Computed values

| Compound | Space group | System | Method | Remark | Highest-frequency Γ mode without LO–TO splitting [1/cm] | measured |
|---|---|---|---|---|---|---|
| rock-salt GaTe | Fm-3m | +0.75% biaxial strain in the (001) plane | r²SCAN | without LO-TO splitting | 84 | unstrained GaTe (C2/m): highest zone-centre phonon 284 cm⁻¹ (Raman scattering) |
| wolframite TaInO₄ | P2/c | sheared by +6.75% between the [100] and [010] axes | PBEsol | without LO-TO splitting | 810 | unstrained TaInO4 (P2/c): highest zone-centre phonon 829 cm⁻¹ (powder, Raman scattering) |
| MgCd₂Zn₂O₅ (magnesium cadmium zinc oxide) | R3m | +2% biaxial (101̄0) strain at constant perpendicular cell length | r²SCAN | without LO-TO splitting | 593 | - |
| Ru₃As₇P₅ | P1 | +1% uniaxial deformation along [010] | r²SCAN | without LO-TO splitting | 425 | - |
| TaVIr₂O₈ (tantalum vanadium iridium oxide) | Immm | (001) biaxial strain, ε = -1% | PET-OMat-S (machine-learned potential) | without LO-TO splitting | 814 | - |
| K₂NaOCl | P4/mbm | - | SevenNet-l3i5 (machine-learned potential) | without LO-TO splitting | 431 | - |
| Sr-Zr-Ag-Zn compound SrZrAg₂Zn₂ | P3̄m1 | - | PBEsol | without LO-TO splitting | 188 | - |
| InGa₃Al₂P₆ (indium gallium aluminum phosphide) | C222 | - | r²SCAN | without LO-TO splitting | 434 | - |
| Mg₂AlGa₃O₈ (magnesium aluminum gallium oxide) | R3̄m | sheared by +4.5% between the [112̄0] and [11̄00] axes | PBEsol | without LO-TO splitting | 693 | - |
| Hf₃TaO (hafnium tantalum oxide) | Pm3̄m | - | PET-OMat-S (machine-learned potential) | without LO-TO splitting | 459 | - |
| Ti-Fe compound Ti₄Fe | I4/m | - | HSE06 | without LO-TO splitting | 309 | - |
| Al₂CO | P4̄m2 | - | PET-OMat-S (machine-learned potential) | without LO-TO splitting | 786 | - |